Computed values

DFT-r2SCAN gives orthorhombic Ba₅Pt (Pmma, no. 51) an atomic volume of 51.7 Å³/atom.

DFT-r2SCAN gives orthorhombic BiSc₂WO₈ (Cmmm, no. 65) an atomic volume of 12.5 Å³/atom.

DFT-r2SCAN predicts that tetragonal CoPt (I4₁/amd, no. 141) has an atomic volume of 13.4 Å³/atom. Experiment gives CoPt (P4/mmm) a volume of 13.34 Å³/atom (diffraction).

r2SCAN+rVV10 gives monoclinic Rb₂Sc₂PaTe₆ (C2/m, no. 12) an electron DOS mass mde of 1.9 m₀, an effective conduction band density of states (300 K) of 6.8e+19 per cm³, a gap to the next-higher conduction band in the same spin channel of 0.02 eV, a separation between the spin-up and spin-down conduction band minima of 0.08 eV, a hole DOS effective mass of 16 m₀ and an effective DOS Nv (T = 300 K) of 1.7e+21 per cm³.

DFT-r2SCAN predicts that tetragonal Sr₂Rh₄GaSn₃ (P4̄m2, no. 115) has a zz component of the Sr electric-field-gradient tensor in its principal axis system of 0.93 ×10²¹ V/m², an EFG asymmetry parameter η at the Sr site of 0.44, a Sr NQCC (absolute value) of 6.89 MHz, a highest pure quadrupole resonance frequency of strontium of 1.13 MHz, a zz component of the Ga electric-field-gradient tensor in its principal axis system of -0.37 ×10²¹ V/m² and an EFG asymmetry parameter η at the Ga site of 0.00.

r2SCAN+rVV10 predicts that triclinic C₁₄H₈Mn₂N₁₂W (P1̄, no. 2) has a stiffness coefficient c11 of 45.9 GPa, a stiffness coefficient c12 of 15.6 GPa, a stiffness coefficient c13 of 14.7 GPa, a stiffness coefficient c22 of 35.0 GPa, a stiffness coefficient c23 of 2.4 GPa and a stiffness coefficient c33 of 54.0 GPa.

r2SCAN+rVV10 gives monoclinic Na₂MnTe₃ (C2/m, no. 12) an atomic volume of 27.7 Å³/atom.

DFT-r2SCAN predicts that tetragonal Hf₄GaP (P4/mcc, no. 124) has a Ga NQCC (absolute value) of 25.9 MHz, a highest pure quadrupole resonance frequency of gallium of 13.0 MHz, a zz component of the P electric-field-gradient tensor in its principal axis system of 7.43 ×10²¹ V/m² and an EFG asymmetry parameter η at the P site of 0.00.

DFT-r2SCAN gives hexagonal MoO₃ (P6/mmm, no. 191) a K/G of 1.58, a speed of sound (longitudinal) of 9.00 km s⁻¹, a transverse wave speed cT of 5.27 km s⁻¹, a mean sound velocity vm of 5.84 km s⁻¹, a T_Debye of 707 K and a theoretical minimum κL of 1.8 W/(m K). In experiments on MoO3 (Pnma), the Debye temperature is 340 K (calorimetric, specific heat).

DFT-r2SCAN predicts that orthorhombic Sc₄CP₂ (Pbam, no. 55) has a density of states at the Fermi level of 0.58 per eV per atom.

DFT-r2SCAN gives monoclinic Pd₅Pt₅In₂ (C2/m, no. 12) a σ_abs/V for a small spherical nanoparticle in water at λ = 400–700 nm of 17 μm²/μm³ and a σ_abs/V for a small spherical nanoparticle in water at λ = 700–1350 nm of 3.7 μm²/μm³.

DFT-r2SCAN predicts that orthorhombic Nb₄Mo₃Re (Pmmm, no. 47) has an unscreened Drude plasma frequency ħω_p of 7.48 eV, a smallest principal Drude plasma energy ħω_p of 7.07 eV, a lowest plasmon frequency of 11.60 eV, a plasmonic figure of merit −ε′/ε″ at 633 nm of 0.09, a solar absorptance at zero transmittance of 34 % and a visible transmittance T_vis at a film thickness of 10 nm of 20 %.